Benchmark for Nd2Zn6Ge3 (P-62m)

Volume
- calculated, DFT-PBE: 19.03 Å³/atom
- calculated, DFT (r2SCAN): 18.54 Å³/atom
- expt.: 18.75 Å³/atom (diffraction)